First-principles data

r²SCAN predicts that a 2D sheet of Ti3VTe8 (space group #166) (number of layers: 1) has a WF of 5.06 eV.
GGA-PBEsol gives TaNb3Mo (space group #2) a Debye temperature from elastic constants of 275.2 K.
r²SCAN gives SbTaO4 (space group #52) a calculated largest gap near EF of 3.426 eV and a calculated E_LUMO − E_HOMO of 3.426 eV. Experimentally, SbTaO4 (Pna21) has a band gap of 3.7 eV (powder, diffuse reflectance).
GGA-PBEsol predicts that ordered Cs0.2Rb0.8F (space group #12) has a B0 of 28 GPa.
MACE-MPA-0+D3(BJ) (machine-learned potential) gives Li6Nb2O7 (space group #2) a formation energy of -2.40 eV per atom.
OFR2 predicts that a neutral In-site vacancy (site 1 of 2) in Ni6In2SnSb (space group #25) (30-atom supercell) has a mean density of states in a window of roughly ±0.4 eV centred on EF of 0.719 states/eV per atom.
r²SCAN predicts that a (100) slab of CsCaBr3 (space group #63) (8.6-Å-thick slab) has an E_vac − E_CBM of 1.95 eV.
r²SCAN predicts that the (0001) surface of Bi3Se3O (space group P63/m) (6.0 Å film) has a WF of 3.50 eV.
GGA-PBEsol gives the (100) surface of HfCoSi3 (space group Cmmm) (3.8 Å film) a WF of 4.74 eV.
HSE gives a (100) slab of LaRhSiN (space group #129) (7.9-Å-thick slab) a mean density of states in a window of roughly ±0.2 eV centred on EF of 0.245 states/eV per atom.
HSE gives a Ga atom occupying a B lattice site in BSi2P (space group #122) (1-in-10 replacement) a calculated largest gap near EF of 0.901 eV and a calculated E_LUMO − E_HOMO of 0.901 eV.
r²SCAN gives a (100) slab of Hf2MoPtSi2 (space group #31) (11.1-Å-thick slab) a mean density of states in a window of roughly ±0.2 eV centred on EF of 0.542 states/eV per atom.